Computed values

1. Ba2NiO4 in I4/mmm, #139, (001) surface, 19.3 Å slab: HISS theoretical VBM–CBM gap 0.0 eV
2. ordered MgSe0.5Te0.5 in R-3m, #166, (10-10) surface, 10.4 Å slab: MS2 electron affinity 3.8 eV
3. Sc3As2S in Immm, #71, (001) surface, 11.3 Å slab: r²SCAN work function Φ 4.1 eV
4. YPt3P in I4mm, #107, Y_Pt^{0} (12-fold site), supercell of 25 atoms: GGA-PBEsol electronic density of states near the Fermi level (within about 0.4 eV) 0.415 states/eV per atom
5. protactinium tetrachloride in I4_1/amd, #141, (001) surface, 7.5 Å slab: r²SCAN maximum spin magnetic moment on a single atom 1.104 μ_B
6. SbSe2 in P-3m1, #164, ultrathin sheet, layer count 3: rev-vdW-DF2 work function Φ 5.6 eV
7. magnesium boron nitride in P4/mmm, #123, (110) surface, 10.9 Å slab: HSE electron affinity 2.7 eV
8. Si3Ge2Sn in I-4m2, #119, V_Si^{0} (next to 2 Ge and 2 Si), 30-site supercell, all Δμ = 0 relative to the elemental phases: LAK (remark: doubtful: it includes the strain energy of another functional's geometry) energy of formation 0.8 eV
9. D019 Ni3In, (0001) surface, 6.2 Å slab: GGA-PBEsol γ_surf 1.8 J/m²
10. SnGeS2Se2 in P3m1, neutral Ge interstitial, 24-atom cell, from the pure elements: HSE06+D3(BJ) (remark: doubtful: it includes the strain energy of another functional's geometry) energy of formation -0.2 eV
11. Mn2Ga3 in P4/m, #83: PBEsol+DMFT maximum PM-phase persistent d-shell moment 2.781 μ_B, maximum instantaneous local moment of a d shell 3.127 μ_B
12. CrCoP in Pnma, (010) surface, 5.2 Å film: GGA-PBEsol average nearest-neighbor distance ⟨d_NN⟩ 2.214 angstrom, separation of the film's two opposite outermost atomic planes 3.603 angstrom, min. internuclear distance 2.117 angstrom
13. Ag2TcI6 in R-3, #148: r2SCAN+rVV10 electronic density of states near the Fermi level (within about 0.2 eV) 1.003 states/eV per atom
14. FrNa2P in Pmmn, #59, (100) surface, 5.0 Å slab: HSE theoretical direct band gap 0.818 eV
15. Pd3V2S8 in P-3m1, #164: vdW-DF (remark: doubtful: it includes the strain energy of another functional's geometry) formation energy from the elements -0.7 eV atom⁻¹
16. L12 Fe3Pt in Pm-3m: GGA-PBEsol atomic volume 12 Å3/atom; vs experiment: volume = 14.49 Å³/atom (diffraction)
17. Pd3In7 in Im-3m, #229, Sb_Pd, on 1 of 12 sublattice sites: vdW-DF2 electronic density of states near the Fermi level (within about 0.4 eV) 0.406 states/eV per atom
18. Ca2CuAl3 in P63/mmc: GGA-PBEsol atomic volume 20 Å3/atom
19. Sc2As in P4/nmm, #129, (101) surface, 13.9 Å slab: HISS+SOC (remark: doubtful: it includes the strain energy of another functional's geometry) γ_surf 1.6 J/m²
20. MoIr5 in C2/m, #12, (010) surface, 3.8 Å slab: GGA-PBEsol electronic density of states near the Fermi level (within about 0.2 eV) 1.360 states/eV per atom
21. Nb3Cr in Fm-3m, #225, (110) surface, 9.0 Å slab: GGA-PBEsol work function Φ 4.5 eV
22. W3Rh5 in Amm2, #38, V_Rh^{0} (site 3 of 3), 32-atom cell, W-rich growth conditions: r²SCAN energy of formation 2.9 eV
23. ordered Cd0.25Zn0.75Se0.75Te0.25 in Imm2, #44: GGA-PBEsol atomic volume 25 Å3/atom
24. CaO3, (010)-oriented film, film thickness ~9 Å: HSE12s theoretical VBM–CBM gap 5.3 eV
25. Cs2AuCuSe2 in C2/m, #12, Au_Cs^{0}, supercell of 36 atoms: DSH theoretical maximum gap around the Fermi energy 3.714 eV, theoretical energy separation between the highest filled and lowest empty states 3.714 eV
26. Ga2Al2P3As in P3m1, (11-20) surface, 9.7 Å film: HISS+SOC theoretical VBM–CBM gap 2.5 eV
27. Sr2Sb2Te, (101)-oriented film, about 12 Å thick, orientation given in the ordered crystal's axes, with bismuth in place of the outermost antimony: HSEsol+SOC valence band maximum below the vacuum level 2.7 eV
28. SiSbSe3 in R-3, #148: r2SCAN+D3(BJ) bulk modulus B 29 GPa
29. Y2H2BrI3 in P3m1, neutral Y vacancy (site 1 of 2), 32-atom cell: DD-PBE0 (remark: doubtful: the k-mesh, or the interpolation on it, may be too coarse) theoretical maximum gap around the Fermi energy 3.065 eV, total spin moment per cell 1 μ_B, maximum spin magnetic moment on a single atom 0.106 μ_B
30. Ba2Au6Tl3In3 in Pm: r²SCAN electronic density of states near the Fermi level (within about 0.4 eV) 0.355 states/eV per atom, mixing energy relative to BaAu3In3 and BaAu3Tl3 in the Pmmn structure -0.504 meV per atom, Poisson's ratio (Voigt–Reuss–Hill average) 0.334, polycrystalline P-wave velocity 2.759 km/s, polycrystalline shear wave velocity 1.377 km/s, elastic Debye temperature θ_D 156.5 K
31. Sc4CNS2 in P2/m: r²SCAN theoretical VBM–CBM gap 0.0 eV
32. Pt2Ag3, (110) film, about 9 Å thick ({210} on the underlying cubic axes), with Au for the outermost Ag: N12 work function Φ 4.7 eV